First-principles data

DFT-PBE predicts that hexagonal RuNbN$_{2}$ (P-6m2) (lattice parameters set to TaNbN$_{2}$ values) has a calculated E$_{g}$ of 0.0 eV.
DFT-PBEsol gives Cu2AgSn (P-6m2) a stiffness matrix element C44 of 26.23 GPa, a direction-averaged ω$_{p}$ of 8.151 eV, an intraband plasma energy for polarisation parallel to the basal plane of 8.253 eV, a c-axis Drude plasma frequency of 7.944 eV, an orientationally averaged ρλ figure of merit of 7.801 10⁻¹⁶ Ω m² and a basal-plane ρλ of 7.850 10⁻¹⁶ Ω m².
PBE0@PBE predicts that hexagonal La$_{2}$O$_{3}$ (pressure: 7.5 GPa) has a calculated E$_{g}$ of 6.4 eV. As measured, La2O3 (P-3m1) at ambient pressure has a band gap of 6.0 eV.
PET-OMAD-S (machine-learned potential) predicts that cubic KAg$_{3}$Br$_{4}$ (Pm-3m) has a formation energy per atom of -0.7 eV/atom.
DFT (LDA) predicts that K3Na5S4 (P-43m) (remark: doubtful: the cell and its end members may not have kept one structure) has an enthalpy of mixing ΔH$_{mix}$ from the Fm-3m end members Na$_{2}$S and K$_{2}$S of 47.64 meV/atom.
DFT-r2SCAN gives tetragonal CuIr (P4/mmm) a cell volume per atom of 13 Å^3/atom.
mBJ gives tetragonal Ga$_{3}$Sb$_{2}$As (I-4m2) a calculated E$_{g}$ of 0.8 eV.
DFT-PBEsol predicts that trigonal ScInAlN$_{3}$ (P3m1) has a lowest optical phonon frequency at Γ (imaginary shown as negative) of 131.1 cm^-1, a mean electronic dielectric constant ε$_{∞}$ of 8.191, a long-wavelength index of refraction (isotropic average) of 2.862 and a n$_{e}$ − n$_{o}$ of -0.010.
PBE+D3(BJ) predicts that ZnTe (+1.6% biaxial strain parallel to (001), zero out-of-plane strain) has a lowest optical phonon frequency at Γ (imaginary shown as negative) of 186.2 cm^-1.
DFT-PBEsol predicts that cubic TiRh$_{2}$In (Fm-3m) has a mass density of 10.01 g/cm^3, a nearest-neighbor distance averaged over all atoms of 2.708 Å, an a-axis length of 6.253 Å and a mean bond length between the Rh site and its 8 nearest neighbours of 2.708 Å.
DFT (LDA) predicts that cubic AgCu$_{2}$Ge (Fm-3m) has an electronic DOS in a window of about ±0.2 eV centered on the Fermi energy of 0.229 states/eV per atom and an average Fermi velocity of 10.11 10⁵ m/s.
DFT-PBEsol gives LiPN2 (I-42d) an electron effective mass m* of 0.44 m_e.
DFT-PBEsol predicts that zinc-blende CuBr has a polycrystalline longitudinal sound velocity of 3.603 km s⁻¹, a transverse acoustic velocity v$_{T}$ in polycrystalline form of 1.501 km s⁻¹ and a Debye temperature from elastic constants of 180.9 K. Measurements on it find a longitudinal speed of sound of 3.33 km/s (single crystal, low temperature, resonant Brillouin scattering) and a Debye temperature of 207 K (300 K).
LDA (VWN) predicts that tetragonal TiCuCoAl (P4mm) has an electronic DOS in a window of about ±0.2 eV centered on the Fermi energy of 0.716 states/eV per atom and an average Fermi velocity of 2.966 10⁵ m/s.
DFT-PBE predicts that AlB2-type VB$_{2}$ (P6/mmm) has an electronic DOS in a window of about ±0.2 eV centered on the Fermi energy of 0.394 states/eV per atom, an average Fermi velocity of 4.992 10⁵ m/s, a direction-averaged ω$_{p}$ of 6.100 eV, an intraband plasma energy for polarisation parallel to the basal plane of 5.834 eV, a c-axis Drude plasma frequency of 6.598 eV and an orientationally averaged ρλ figure of merit of 7.173 10⁻¹⁶ Ω m².
DFT-r2SCAN gives rock-salt BaS (Fm-3m) (-1% biaxial strain in the (001) plane) (remark: doubtful) an electron effective mass m* of 0.44 m_e.
DFT-PBEsol predicts that cubic PtAl$_{2}$ (Fm-3m) (lattice parameters set to PtSn$_{2}$ values) has a nearest-neighbor distance averaged over all atoms of 2.794 Å and a mean bond length between the Al site and its 4 nearest neighbours of 2.794 Å.
WC predicts that Sr4Se3O (Pm-3m) has a calculated E$_{g}$ of 1.8 eV.
DFT-PBEsol predicts that hexagonal NaNbS$_{2}$ (P6$_{3}$/mmc) (-0.5% strain applied along the [0001] axis) has a direction-averaged hole mass m$_{h}$ (harmonic mean) of 0.629 m_e.
GW (G0W0@PBE) predicts that trigonal Sc$_{2}$InN$_{3}$ (P-3m1) has a calculated minimum direct energy gap of 3.142 eV.
optB88-vdW gives tetragonal Pt$_{2}$CuAg (P4/mmm) an electronic DOS in a window of about ±0.2 eV centered on the Fermi energy of 0.799 states/eV per atom and an average Fermi velocity of 4.191 10⁵ m/s.
DFT-PBEsol gives β-CoAl a cell volume per atom of 11 Å^3/atom.
CHGNet 0.3.0 (machine-learned potential) gives AlB2-type ScB$_{2}$ ((10-10) plane strained biaxially by +0.8%) a cell volume per atom of 10 Å^3/atom. Measurements on unstrained ScB2 (P6/mmm) find a volume of 10.08 Å³/atom (diffraction).
DFT-r2SCAN gives cubic Ca$_{2}$Si (Fm-3m) a cell volume per atom of 31 Å^3/atom.